Calculated properties

r2SCAN+rVV10 run on Sn2TeSe3 (space group R-3m) finished: formation energy per atom = -0.35 eV per atom
r2SCANh run on barium gold iodide (Ba2AuI3) (space group P2_1/m) finished: formation energy per atom = -1.76 eV per atom
r²SCAN run on aluminum hafnium nitride (Al2Hf4N3) (space group P-3m1) finished: formation energy per atom = -1.31 eV per atom
HSE run on BeSiN2 (space group P4_12_12) finished: formation energy per atom = -1.28 eV per atom
r²SCAN run on Gd2S3 (space group Pnma) finished: formation energy per atom = -2.35 eV per atom
r²SCAN run on α-LiAlO2 finished: formation energy per atom = -2.95 eV per atom; vs experimental value: LiAlO2 (P41212): formation enthalpy -3.08 eV/atom (298 K, Kubaschewski's thermochemical tables)
r2SCAN+U+rVV10 run on sodium copper oxide (NaCuO2) (space group Pmmn) finished: formation energy per atom = -1.10 eV per atom
HSEsol run on cadmium tin fluoride (CdSn2F9) (space group P-1) finished: formation energy per atom = -2.51 eV per atom